Calculated properties

At the r2SCAN level, Hf$_6$Zn$_6$N [No. 227] shows a shear modulus μ of 69 GPa and an E of 175 GPa.
According to PBE0, Si$_2$AsPCl$_2$ [No. 4] has a magnetic moment per atom of 0.00 μB/atom.
According to r2SCAN+rVV10, an ordered SnSe$_{0.5}$S$_{0.5}$(0 1 2) slab [No. 26] has a surface energy per unit area of 0.38 J/m².
According to r2SCAN, HfW$_2$N$_4$ [No. 60] has a r2SCAN-calculated ε$_{inf}$ of 12.07.
According to r2SCAN+rVV10, a Zr$_3$InN(0 0 1) slab [No. 63] has a surface energy per unit area of 2.02 J/m².
At the r2SCAN+U level, LaBiO$_3$ [No. 166] shows a shear modulus μ of 11 GPa and an E of 30 GPa.
At the r2SCAN level, Ti$_3$W$_2$Si$_3$C [No. 193] shows a formation energy from the elements of -0.68 eV atom⁻¹.
According to r2SCAN, Cu2ZnSiTe2Se2 [C2] has a formation energy from the elements of -0.34 eV atom⁻¹.
According to r2SCAN, HgZr$_4$N$_3$ [No. 194] has a magnetic moment per atom of 0.00 μB/atom.
According to r2SCAN, BaCaTi2O6 [Pmc21] has a shear modulus μ of 59 GPa and an E of 153 GPa.
According to an estimate of Ce³⁺'s light (r2SCAN+U ΔSCF and a learned potential's force constants, scaled to measurement), Y4Al2O9 [P21/c] has an est. Ce(III) 5d-to-4f transition energy in emission of 2.96 eV.
According to a calculation of Ce³⁺'s light (r2SCAN+U ΔSCF and a learned potential's force constants), GdLuSiO$_5$ [No. 14] has a Ce³⁺ emission bandwidth at 300 K (each of the two bands) of 370 meV.
At the r2SCAN level, a Nd$_5$NiBi$_2$(2 0 1) slab [No. 55] shows a surface energy per unit area of 0.80 J/m².
At the HSE06 level, LiBeNbO$_3$ [No. 156] shows a calculated lowest direct bandgap of 2.92 eV and a calculated band gap in the presence of spin-orbit coupling of 2.87 eV.
According to r2SCAN, Mn4MoN5 [R3m] has a shear modulus μ of 99 GPa and an E of 258 GPa.
According to HSE06, ordered CdTe$_{0.5}$S$_{0.5}$ [No. 115] has a calculated lowest direct bandgap of 1.38 eV and a calculated band gap in the presence of spin-orbit coupling of 1.15 eV.
According to HSE06, Ca$_6$La$_6$BiGa$_{17}$O$_6$S$_{36}$ [No. 1] has a cell volume per atom of 22.4 Å^3/atom.
At the r2SCAN level, Ta16S31 [R3m] shows a cell volume per atom of 21.2 Å^3/atom.
According to HSE06, Ba$_7$CuFe$_8$As$_{16}$O$_{44}$ [No. 6] has a ρ of 4.57 g/cm3 and a formation energy with respect to competing phases of 12 meV atom⁻¹.
According to r2SCAN, CaSc$_2$O [No. 129] has a magnetic moment per atom of 0.00 μB/atom.
At the r2SCAN+U level, TaVO$_4$ [No. 109] shows a formation energy from the elements of -2.96 eV atom⁻¹.
At the r2SCAN+rVV10 level, Cs$_3$Sc$_8$Zr$_4$O$_8$N$_8$ [No. 166] shows an electronic DOS g(E$_F$) of 0.128 per eV per atom.
According to r2SCAN, TaRhGe [No. 62] has a shear modulus μ of 101 GPa and an E of 266 GPa.
According to r2SCAN, the (001) surface of Sr2InSbO6 [P21/c] (on: anion) has an energy of adsorption E$_{ad}$ of H bound to an anion of -0.74 eV.
At the r2SCAN level, a TiCuAuIn(1 1 2) slab [No. 119] (remark: on (112), with the saddle 0.08 eV below the gas) shows a dissociative adsorption barrier of gas-phase H$_2$ (r2SCAN) of 0 eV.
At the r2SCAN+rVV10 level, Rb2TlPt3Ir3B7N7Te12 [P3] shows a sliding energy barrier of 0.45 meV Å⁻².
According to HSE06, CuHgBe$_2$InTe$_5$ [No. 1] has a calculated lowest direct bandgap of 1.79 eV, a calculated band gap in the presence of spin-orbit coupling of 1.54 eV, a ρ of 6.20 g/cm3 and a formation energy with respect to competing phases of 27 meV atom⁻¹.
According to r2SCANh, PdIn7V7O28(SO4) [P1] has a formation energy from the elements of -2.12 eV atom⁻¹.
At the HSE06 level, Tl$_2$SnO$_3$ [No. 63] shows a calculated E$_{gap}$ of 2.09 eV.
At the r2SCAN+rVV10 level, beta-NaVO3 [Pnma] shows a K$_0$ of 43 GPa.
As measured, Mo3Ga (Pm-3n) has a formation enthalpy of -66.4 kJ/mol (powder, high-temperature direct synthesis calorimetry). At the r2SCAN level, A15 Mo$_3$Ga shows a formation energy from the elements of -0.19 eV atom⁻¹.
At the r2SCAN level, Zr$_3$Hg$_2$CN [No. 160] shows a K$_0$ of 134 GPa.